* GaAlP₂ [Pmc2₁]: CHGNet 0.3.0 (machine-learned potential) mean atomic volume 20.9 A^3/atom
* HfZr₂MoC₂N₂ [Cm], 1/1 superlattice: optB88-vdW heat of formation -0.99 eV per atom
* TaN [I41md]: SCAN theoretical band gap 0.69 eV [experiment: TaN (ε, hexagonal B35): band gap 0 eV (a metal, no gap)]
* MnNi₆Co [Amm2]: SevenNet-l3i5 (machine-learned potential) heat of formation -0.04 eV per atom
* fcc Ca: PET-MAD-S 1.6 (machine-learned potential) mean atomic volume 43.1 A^3/atom [experiment: volume 43.93 Å³/atom (298 K, diffraction)]
* Al₂AsSb [R3m]: AM05 (remark: doubtful: it includes the strain energy of another functional's geometry) heat of formation -0.22 eV per atom
* CuPt-ordered Ga2SbAs [R3m]: PET-OMat-S (machine-learned potential) mean atomic volume 26.9 A^3/atom
* Hg2MgZnSe2Te2 [Pmm2], 1 + 1 superlattice: PET-OMAD-S (machine-learned potential) GH 13.79 GPa, polycrystalline Young's modulus (Hill) 37.59 GPa